Simulation summary

At the r2SCAN level, Sc₃AlO₆ (space group #146) shows a mean atomic volume of 11 Å³/atom.
At the TM level, MoPt2 (space group Immm) shows a mean atomic volume of 15 Å³/atom. Measurements on it find a volume of 15.06 Å³/atom (diffraction).
At the PBEsol level, LaCr₂SiGeC (space group #99) shows a mean atomic volume of 14 Å³/atom.
According to PBEsol, BaSrY₂O₅ (space group #2) (+1.5% (001) biaxial strain) has a mean atomic volume of 17 Å³/atom.
According to r2SCAN, Sn₃Ge₇C₆ (space group #160) has a mean atomic volume of 16 Å³/atom.
According to r2SCAN, AgInSe₂ (space group #166) has a mean atomic volume of 23 Å³/atom. Experiment gives AgInSe2 (I-42d) a volume of 27.27 Å³/atom (diffraction).
According to HISS, AgZnBi (space group C2/m) has a mean atomic volume of 23 Å³/atom.
According to PET-OMat-S (machine-learned potential), InB3NP3 (space group Pm) (at 12 GPa) has a mean atomic volume of 12 Å³/atom.